tetragonal Sn2NbZrSb2 [P4mm] by r2SCAN meta-GGA => min. optical phonon freq. at Γ (imag. as negative) 81.79 cm^-1
tetragonal TaBiO4 [I41/amd] by HSE06 hybrid DFT => calculated E_g^dir 4.556 eV [expt.: TaBiO4 (P-1): band gap 3.06 eV (powder, UV-vis diffuse reflectance)]
rhombohedral NbCsCl6 [R-3], pressure: 8 GPa by HSE06 hybrid DFT => a 8.783 Å, lattice constant c 8.224 Å, mass density 3.976 g/cm^3, average nearest-neighbor distance 2.450 Å, d_min(Nb–first shell) 2.323 Å, first-shell Nb bond distance (max.) 2.323 Å
hexagonal NaKRbAs [P63mc] by BLYP => arithmetic mean of the Voigt and Reuss shear moduli 6.33 GPa, E_Hill 15.80 GPa, elastic modulus C11 25.80 GPa, elastic modulus C12 10.76 GPa, elastic modulus C13 7.41 GPa, elastic modulus C33 8.55 GPa
hexagonal GeSiC2 [P-6m2] by r²SCAN+D3(BJ) => min. optical phonon freq. at Γ (imag. as negative) 38.93 cm^-1, Tr(κ_L)/3 at 300 K 57.23 W/(m K), lattice thermal conductivity κ_⊥ (normal to c) at 300 K 84.78 W/(m K), direction-averaged lattice contribution to the thermal conductivity at 300 K with every element isotopically pure 60.20 W/(m K)
rhombohedral In5NP2As2 [R3m] by GAM (remark: without LO-TO splitting) => highest-frequency Γ mode without LO–TO splitting 466 cm^-1
rhombohedral Sn3GeSi [R3m], shear strain of +3.6% between the [1-100] and [0001] directions by MACE-MPA-0 (machine-learned potential) => min. optical phonon freq. at Γ (imag. as negative) 21.32 cm^-1
Mg4IrAgGe2 [P-6m2] by DFT (PBEsol) => DOS within ~0.2 eV of E_F 0.241 states/eV per atom, arithmetic mean of the Voigt and Reuss shear moduli 47.39 GPa, E_Hill 119.9 GPa, elastic modulus C11 180.3 GPa, elastic modulus C12 92.89 GPa, elastic modulus C13 25.96 GPa
rhombohedral Y2N [R-3m] by PBEsol+U+SOC => DOS within ~0.2 eV of E_F 0.896 states/eV per atom
orthorhombic WMoO6 [Pma2] by DFT (PBEsol) (remark: doubtful: the cell and its end members may not have kept one structure) => ΔE_mix vs. Pbcm WO3 and Pbcm MoO3 3.419 meV atom⁻¹
CsNa2BiBr6 [R3], -2.4% biaxial strain in the (0001) plane by WC => volume 34.4 Å^3/atom
hexagonal CsBC [P-6m2] by r2SCAN meta-GGA => volume 15.1 Å^3/atom